Calculated properties

Compound & Symmetry & Case & Functional & Remark & Heat of formation [eV per atom] & measured \\
\hline
GeCO$_{4}$ & #216 & - & GGA-PBE & - & -0.92 & - \\
SiGa & #119 & - & PET-MAD-S 1.6 (machine-learned potential) & - & 0.35 & - \\
TaMoO$_{4}$ & #65 & - & GGA-PBE & doubtful: it includes the strain energy of another functional's geometry & -2.18 & - \\
La$_{3}$Pt$_{2}$ & #148 & - & SCAN & doubtful: it includes the strain energy of another functional's geometry & -1.18 & - \\
Ti6Ni7Al16 & Fm-3m & - & GGA-PBE & - & -0.56 & - \\
MgCu$_{2}$ & #139 & - & GGA-PBEsol & doubtful: it includes the strain energy of another functional's geometry & -0.02 & MgCu2 (Fd-3m): formation enthalpy -35 kJ/mol, or -0.12 eV per atom (by solution calorimetry in liquid aluminium) \\
BaGa$_{2}$B$_{2}$ & #139 & - & MS2 & doubtful: it includes the strain energy of another functional's geometry & 0.30 & - \\
MoRu & #221 & - & GGA-PBE & - & 0.34 & - \\
W2MnC2 & P4/mbm & - & GGA-PBE & - & 0.34 & - \\
Bi$_{2}$WO$_{6}$ & #41 & - & DFT-LDA & doubtful: it includes the strain energy of another functional's geometry & -2.04 & Bi2WO6 (Pca21): formation enthalpy -1441 kJ/mol, or -1.659 eV/atom (oxide-melt solution calorimetry) \\
NiAgCu2 & P4mm & - & GGA-PBE & - & 0.11 & - \\
Al4SeS3 & P-3m1 & P-3m1 order with 0% unlike pairs & PBE+D3(BJ) & - & -0.86 & - \\
TaCu & #187 & - & BLYP & - & 0.22 & - \\
VW & #221 & - & r²SCAN & doubtful: it includes the strain energy of another functional's geometry & -0.07 & - \\
ZnSn7O8 & I4mm & - & PBE+D3(BJ) & - & -1.34 & - \\
ordered Sc$_{0.5}$Al$_{0.5}$BN$_{2}$ & #111 & - & GGA-PBEsol & - & -0.93 & - \\